DFT results

In$_{3}$GaTe$_{4}$ (space group I$\bar{4}$2m), (100) facet, 8.2 Å thin film
functional: LDA
ionization potential: 5.09 eV

Al$_{3}$GaN$_{4}$ (space group P6$_{3}$mc)
functional: PBE
energy of mixing from GaN and AlN in the P63mc structure: 3.268 meV/atom

hexagonal CdTe (space group P6$_{3}$mc), (11$\bar{2}$0) facet, 6.9 Å thin film
functional: PBEsol
ionization potential: 5.47 eV
experimental value: CdTe (phase not stated): ionisation energy 5.78 eV (p-type, quoted as hole affinity)

GaAl$_{5}$N$_{6}$ (space group Cm), neutral aluminum self-interstitial, 36-atom cell, μ$_{i}$ = μ$_{i}$(pure element)
functional: PW91
remark: doubtful: it includes the strain energy of another functional's geometry
defect formation energy: 8.34 eV

SrAl$_{4}$ (space group I4/mmm), zirconium-on-strontium substitution, substitution level 1/5
functional: PBEsol
remark: doubtful: it includes the strain energy of another functional's geometry
substitution energy: 2.01 eV

SnPbSi$_{4}$Ge$_{6}$ (space group P1)
functional: GFN1-xTB (tight binding)
volume: 25.1 Å³ per atom

GeI$_{2}$ (space group R$\bar{3}$m), ultrathin sheet, 2 monolayers
functional: LDA (VWN)
theoretical band gap: 1.95 eV
experimental value: bulk GeI2 (P-3m1): band gap 2.59 eV (optical measurement)

CdHgS2 (space group P3m1)
functional: PW91
theoretical smallest direct gap: 0.264 eV

half-Heusler TiPtSn (space group F$\bar{4}$3m), neutral titanium vacancy, supercell of 24 atoms
functional: PBE
net spin moment of the cell: 0.006 μB
largest spin moment on one atom: 0.002 μB

GeSi$_{3}$O$_{8}$ (space group Pmmm), chlorine-on-oxygen substitution (site 4 of 4), 6.25% Cl doping
functional: r2SCAN
theoretical widest gap near the Fermi level: 3.094 eV
theoretical gap between filled and empty levels: 0.000 eV

NaYS$_{2}$ (space group R$\bar{3}$m), (11$\bar{2}$0) facet, 9.8 Å thin film
functional: r2SCAN
surface energy: 0.98 J/m²

Au$_{3}$In$_{2}$Bi (space group C2/m), (010) facet, 8.1 Å thin film
functional: PBE
mean distance to the nearest neighbour: 2.931 Å
distance between the film's outermost nuclei: 5.609 Å
shortest distance between two atoms: 2.772 Å

GaAl4P5 (space group R3m)
functional: HSE03
theoretical band gap: 2.04 eV

AuPdSn$_{2}$ (space group P$\bar{3}$m1)
functional: PBE
volume: 22.0 Å³ per atom

sinoite (Si$_{2}$N$_{2}$O), neutral nitrogen vacancy, supercell of 30 atoms
functional: PBE+D4
net spin moment of the cell: 1 μB
largest spin moment on one atom: 0.442 μB

Ge2BiSbTe5 (space group Cm)
functional: PBE
lowest optical phonon at the zone centre (negative if imaginary): -52.91 cm⁻¹

MgCd3HgTe5 (space group Imm2)
functional: MACE-MPA-0 (machine-learned potential)
energy of formation: -0.51 eV per atom

zinc-blende HgSe (space group F-43m), (110) surface, 13.0 Å film
functional: SCAN
electron affinity: 5.06 eV

Mg5Zn2O7 (space group I4/mmm), Ga substituting for Mg (site 1 of 3), 20% Ga
functional: PBE
lattice constant a: 3.048 Å
lattice constant c: 30.75 Å
mean distance from the doped site to its 6 nearest neighbours: 2.222 Å
change in volume per atom: 4.422 %

monoclinic InSe (space group C2/m), sheet, 4 layers
functional: PBE+D3(BJ)
cleavage energy: 0.54 J/m²

NbPBr (space group P$\bar{6}$m2), neutral niobium vacancy (next to 6 Br), in-plane strain: -0.75% biaxial, plane: (0001), cell size: 24 atoms, μ$_{i}$ = μ$_{i}$(pure element)
functional: PET-OMAD-S (machine-learned potential)
remark: doubtful: it includes the strain energy of another functional's geometry
defect formation energy: 0.14 eV

ScAl$_{3}$O$_{6}$ (space group R3)
functional: PBEsol
shear modulus (Hill average): 120.0 GPa
Young's modulus (Hill average): 304.3 GPa
elastic constant C11: 411.4 GPa
elastic constant C12: 171.9 GPa
elastic constant C13: 115.8 GPa
elastic constant C33: 355.3 GPa

TaZrNb$_{2}$W$_{2}$ (space group Pmma)
functional: LDA
density of states within about 0.4 eV of the Fermi level: 0.602 states/eV per atom

NaSn2As2 (space group R-3m), Pb substituting for As, 1 in 14
functional: r2SCAN
density of states within about 0.4 eV of the Fermi level: 0.234 states/eV per atom